Simulation summary

When AsNb3P2 (space group Cm, #8) (Cm-ordered, unlike-pair fraction 25%) is calculated with r2SCAN (remark: doubtful: it includes the strain energy of another functional's geometry), the energy of formation is -1.0 eV per atom.
We ran r2SCAN on RuFe2Pd (space group P4/mmm) (at 8 GPa) (remark: doubtful) and found that its calculated band gap is 0.0 eV.
When SrPbTi2O6 (space group Imm2) is calculated with PBEsol (remark: without LO-TO splitting), the top optical phonon is 814 cm⁻¹.
When As2BaNiPd (space group I-4m2, #119) is calculated with PBEsol, the volume is 20 Å³ per atom.
We ran LAK on As2Mo2O (space group R-3m, #166) (ε = +3% along [0001], all other strain components zero) and found that its density of states within about 0.2 eV of the Fermi level is 0.811 states/eV per atom, its energy relative to the unstrained cell is 8.173 meV/atom and its uniaxial stress, positive in tension is 4.114 GPa.
We ran rev-vdW-DF2 on MnSnS3 (space group R3m) and found that its volume is 20 Å³ per atom.
We ran PBE on AlInN3Sc (space group Cm, #8) (Cm-ordered, unlike-pair fraction 57%) and found that its energy relative to the Cc order is 5.412 meV/atom.
When ScPb2SbO6 (space group Imm2) is calculated with PBE, the longest distance from Sb to its first shell of neighbours is 2.026 Å.
When CdO2Zn (space group R-3m, #166) is calculated with r2SCAN, the density is 7.698 g/cm³, the mean distance to the nearest neighbour is 2.223 Å, the lattice constant a is 3.161 Å, the lattice constant c is 31.38 Å and the mean distance from the Cd site to its 6 nearest neighbours is 2.325 Å.
We ran r2SCAN+rVV10 on cubic CdCl3Rb (space group Pm-3m, #221) (in the unit cell of CsCdCl3) and found that its Poisson's ratio (Hill average) is 0.301, its longitudinal speed of sound in a polycrystal is 3.950 km/s, its transverse speed of sound in a polycrystal is 2.106 km/s and its elastic Debye temperature is 229.3 K.
When TaW2Mo (space group P2/m) is calculated with PBEsol, the volume is 16 Å³ per atom.
When GaO3Rb3 (space group C2/m, #12) is calculated with HSE06@PBE, the calculated smallest direct gap is 4.257 eV.
We ran PBE on LaAsTe3 (space group P21/m) and found that its mean distance from the Te site to its first shell of neighbours is 2.650 Å.
In the lab, Pd (Fm-3m) shows a volume of 14.75 Å³/atom (diffraction). When Pd is calculated with optB86b-vdW, the volume is 15 Å³ per atom.
When Ag3Br2I (space group P-3m1, #164) is calculated with PBE, the lowest optical phonon at the zone centre (negative if imaginary) is 19.65 cm⁻¹.
When NaO3Ta (space group R-3, #148) is calculated with PBEsol, the lowest optical phonon at the zone centre (negative if imaginary) is 112.2 cm⁻¹.
We ran PBE on O5Rb2Zr2 (space group P4/mmm, #123) and found that its energy of formation is -2.7 eV per atom.
We ran SevenNet-l3i5 (machine-learned potential) on C3Hf2V (space group P-3m1, #164) and found that its bulk modulus is 254 GPa.
We ran PET-OMat-S (machine-learned potential) on GeNb2Si5V (space group I4mm, #107) and found that its volume is 15 Å³ per atom.
When CaLiN (space group Pnma, #62) (under biaxial strain of +1% in the (001) plane) is calculated with PBEsol, the longest distance from Li to its first shell of neighbours is 2.162 Å and the strain normal to the (001) plane is -0.720 %.
When KNbO3 (space group Pm-3m) (+1% biaxial strain in the (001) plane) is calculated with PBEsol, the energy relative to the unstrained cell is 3.359 meV/atom and the mean in-plane stress, positive in tension is 4.388 GPa.
When AgCuPdSn (space group F-43m) is calculated with PBEsol, the density of states within about 0.2 eV of the Fermi level is 0.321 states/eV per atom and the mean Fermi velocity is 10.37 10⁵ m/s.
We ran PBE+U on Ag2MnO3 (space group Cmc21, #36) and found that its net moment is 0.5 μB per atom.
When an isolated sheet of As is calculated with LDA, the work function is 4.2 eV.